In experiments on BeTe (F-43m), the band gap is 2.8 eV (indirect). Within HSE06, BeTe in F-43m is found to have a calculated bandgap of 2.7 eV.
Experiment gives Sr2Ta2O7 (Cmcm) a band gap of 4.6 eV (powder). Within r2SCAN, strontium pyrotantalate in Cmc21 is found to have a calculated bandgap of 3.5 eV.
Within r2SCAN, LuYSc2O6 in Pmc21 is found to have a calculated bandgap of 5.1 eV.
ZnGa2SiN4 in Pmn21 was studied in r2SCAN, where its calculated bandgap equals 3.2 eV.
Within HSE06, Mo2BTeSe4 in P3m1 is found to have a calculated bandgap of 1.2 eV.
Experiment gives CsMgCl3 (P63/mmc) a band gap of 8.5 eV. CsMgCl3 in P63/mmc was studied in HSE06, where its calculated bandgap equals 6.8 eV.
LiNi2P2 in I4/mmm was studied in PBEsol, where its calculated bandgap equals 0.0 eV.
Within r2SCAN, Au3TlSi in Amm2 is found to have a calculated bandgap of 0.0 eV.